First-principles data

Within SCAN, nickel monoboride in I4_1/amd is found to have a cell volume per atom of 7.9 Å3/atom. Measurements on NiB (Cmcm) find a volume of 8.02 Å³/atom (diffraction).